Calculated properties

We ran r²SCAN+U on Na2FeScO4 (space group R-3m, rhombohedral) (remark: the magnetic order is undecided) and found that its largest site-resolved magnetic moment is 4.04 μB, its volume magnetization μ0M is 0.65 T and its ferromagnetic stabilization energy relative to the lowest competing magnetic order is 0.0 meV per magnetic atom.

We ran PBE on rutile MnO2 and found that its largest site-resolved magnetic moment is 2.22 μB, its volume magnetization μ0M is 0.00 T and its ferromagnetic stabilization energy relative to the lowest competing magnetic order is -106 meV per magnetic atom. Measurements on MnO2 (P42/mnm) find an ordered moment of 2.34 μB (for Mn).

We ran PBE on EuCuBeSi2 (space group P4/nmm, tetragonal) and found that its largest site-resolved magnetic moment is 6.57 μB, its volume magnetization μ0M is 0.00 T, its absolute value of the spin polarization at EF is 0.0 % and its ferromagnetic stabilization energy relative to the lowest competing magnetic order is -14 meV per magnetic atom.

We ran r²SCAN+rVV10 on LiReMn2H6 (space group Fm-3m) and found that its largest site-resolved magnetic moment is 4.17 μB, its volume magnetization μ0M is 0.00 T and its ferromagnetic stabilization energy relative to the lowest competing magnetic order is -193 meV per magnetic atom.

We ran r2SCAN on RbKFe2O4 (space group I-4) and found that its largest site-resolved magnetic moment is 3.50 μB, its volume magnetization μ0M is 0.00 T and its ferromagnetic stabilization energy relative to the lowest competing magnetic order is -453 meV per magnetic atom.

When Li2ZnV3O8 (space group R3, rhombohedral) is calculated with r²SCAN+U (remark: the magnetic order is undecided), the largest site-resolved magnetic moment is 0.76 μB, the volume magnetization μ0M is 0.25 T and the ferromagnetic stabilization energy relative to the lowest competing magnetic order is 0.0 meV per magnetic atom.

We ran r²SCAN+U on Ni4Mn5F18 (space group P321, trigonal) and found that its largest site-resolved magnetic moment is 4.26 μB, its volume magnetization μ0M is 0.04 T and its ferromagnetic stabilization energy relative to the lowest competing magnetic order is -24 meV per magnetic atom.

When Co5O8 (space group Imm2, orthorhombic) is calculated with r²SCAN+U, the largest site-resolved magnetic moment is 2.45 μB, the volume magnetization μ0M is 0.00 T and the ferromagnetic stabilization energy relative to the lowest competing magnetic order is -15 meV per magnetic atom.

When Gd5TiCo2 (space group I4/mcm, tetragonal) is calculated with PBE, the largest site-resolved magnetic moment is 7.07 μB, the volume magnetization μ0M is 1.46 T, the absolute value of the spin polarization at EF is 1 % and the ferromagnetic stabilization energy relative to the lowest competing magnetic order is -3 meV per magnetic atom.

When MgMn(HF2)2F2 (space group P2_1/c, monoclinic) is calculated with r²SCAN+U (remark: the magnetic order is undecided), the largest site-resolved magnetic moment is 4.11 μB, the volume magnetization μ0M is 0.00 T and the ferromagnetic stabilization energy relative to the lowest competing magnetic order is 0.0 meV per magnetic atom.

We ran PBE on Mn4RuPt3 (space group I4/mmm, tetragonal) and found that its largest site-resolved magnetic moment is 3.37 μB, its volume magnetization μ0M is 0.00 T, its absolute value of the spin polarization at EF is 0.0 % and its ferromagnetic stabilization energy relative to the lowest competing magnetic order is -302 meV per magnetic atom.

When Cu2Ni2PdF10 (space group P2_1/c, monoclinic) is calculated with r²SCAN+U, the largest site-resolved magnetic moment is 1.73 μB, the volume magnetization μ0M is 0.00 T and the ferromagnetic stabilization energy relative to the lowest competing magnetic order is -35 meV per magnetic atom.

When Y4Co5 (space group Amm2, orthorhombic) is calculated with PBE, the largest site-resolved magnetic moment is 1.57 μB, the volume magnetization μ0M is 0.25 T, the absolute value of the spin polarization at EF is 32 % and the ferromagnetic stabilization energy relative to the lowest competing magnetic order is 71 meV per magnetic atom.

When CaFe2O4 (space group P-1, triclinic) is calculated with r²SCAN+U, the largest site-resolved magnetic moment is 3.99 μB, the volume magnetization μ0M is 0.00 T and the ferromagnetic stabilization energy relative to the lowest competing magnetic order is -3.9 meV per magnetic atom. In experiments on CaFe2O4 (Pnma), the ordered moment is 4 μB (for Fe, 4.2 K).

We ran PBE+U on rock salt NiO and found that its largest site-resolved magnetic moment is 1.69 μB, its volume magnetization μ0M is 0.00 T and its ferromagnetic stabilization energy relative to the lowest competing magnetic order is -84 meV per magnetic atom. In the lab, NiO (Fm-3m) shows an ordered moment of 1.9 μB (for Ni).

When α-AgF2 (space group Pbca) is calculated with r2SCAN, the largest site-resolved magnetic moment is 0.48 μB, the volume magnetization μ0M is 0.00 T and the ferromagnetic stabilization energy relative to the lowest competing magnetic order is -52 meV per magnetic atom. As measured, it has an ordered moment of 0.66 μB (orthorhombic, for Ag, 4.2 K).